Simulation summary

Task: estimate the BEEF-vdW result for PtS (space group P42/mmc) (+0.75% shear strain between [110] and [001]) (remark: without LO-TO splitting).
Answer: highest Γ-point phonon frequency 439 cm⁻¹

Q: What does DFT (PBEsol) give for tetragonal HfTa$_2$Ru$_3$ (space group P4/mmm, No. 123)?
A: The density of states within about 0.2 eV of the Fermi energy is 1.079 states/eV per atom, the free-carrier plasma energy averaged over all directions is 4.870 eV, the ħω_p,ab is 5.317 eV, the bare c-axis plasma frequency ω$_p$,c is 3.822 eV, the product of resistivity and electron mean free path, averaged over directions is 8.684 10⁻¹⁶ Ω m² and the in-plane ρλ product is 7.153 10⁻¹⁶ Ω m².

Q: What does SevenNet-l3i5+D3(BJ) (machine-learned potential) give for Ba2PSbO6 (space group Fm-3m)?
A: The average volume per atom is 13.2 Å³ per atom.

Q: What does PET-MAD-S 1.6 (machine-learned potential) give for monoclinic ordered ZnSnAs$_{1.5}$Sb$_{0.5}$ (space group C2, No. 5)?
A: The formation energy per atom is -0.21 eV atom⁻¹.

Q: What does sX-LDA give for rhombohedral NiRhF$_6$ (space group R-3, No. 148) (-1.2% (0001) biaxial strain)?
A: The net spin moment is 0.38 μB per atom.

Q: What does r2SCAN meta-GGA give for tetragonal CaZn$_2$Cu$_4$ (space group I4/mmm, No. 139)?
A: The ρ is 6.912 g/cm³, the average nearest-neighbor distance is 2.504 Å, the lattice constant a is 6.405 Å, the length of lattice vector c is 4.979 Å and the average of the 10 shortest interatomic distances from the Zn site is 2.610 Å.

Task: estimate the MACE-MPA-0 (machine-learned potential) result for monoclinic Cd$_6$Te$_5$Se (space group Cm, No. 8) (+0.75% (010) biaxial strain).
Answer: strain energy 0.673 meV per atom and ⟨σ$_∥$⟩ (tension positive) 0.406 GPa

Task: estimate the MS-PBEl result for tetragonal BaSr$_2$CaPt (space group P4/mmm, No. 123).
Answer: formation energy per atom -0.35 eV atom⁻¹

Task: estimate the optB88-vdW result for monoclinic KRbAuBr$_3$I (space group Pm, No. 6).
Answer: density of states within about 0.2 eV of the Fermi energy 0.379 states/eV per atom

Task: estimate the DFT (PBEsol) result for orthorhombic V$_2$TaSn (space group Cmcm, No. 63).
Answer: softest optical mode frequency at q = 0 (negative if unstable) 89.09 cm⁻¹

Q: What does DFT (PBEsol) give for orthorhombic TaZr$_3$CN$_3$ (space group Pmm2, No. 25)?
A: The average volume per atom is 11.6 Å³ per atom.

Q: What does HSE06 hybrid DFT give for Hg3Mg3Se5Te (space group P3m1)?
A: The formation energy per atom is -0.80 eV atom⁻¹.

Measurements on SiC (P3m1) at ambient pressure find a volume of 10.34 Å³/atom (diffraction).
Q: What does OFR2 give for 10H-SiC (space group P3m1, No. 156) (12 GPa)?
A: The average volume per atom is 9.9 Å³ per atom.

Q: What does r2SCAN meta-GGA give for cubic MnRh$_2$Ga (space group Fm-3m, No. 225) (ε_[001] = -0.75%, uniaxial)?
A: The density of states within about 0.2 eV of the Fermi energy is 0.585 states/eV per atom, the mean Fermi speed is 3.179 10⁵ m/s, the spin polarisation in the vicinity of the Fermi level is 62.70 %, the largest atomic spin magnetic moment is 3.844 μB, the strain energy is 0.443 meV per atom and the longitudinal stress in uniaxial tension (+) or compression (−) is -1.412 GPa.

Task: estimate the HISS result for tetragonal YAu$_5$As (space group P4/mmm, No. 123) (at the lattice parameters of YPt$_5$As).
Answer: density of states within about 0.2 eV of the Fermi energy 0.307 states/eV per atom

Q: What does BLYP give for monoclinic HfIn (space group P2$_1$/m, No. 11) (at the lattice parameters of NbIn)?
A: The density of states within about 0.2 eV of the Fermi energy is 0.817 states/eV per atom and the mean Fermi speed is 3.362 10⁵ m/s.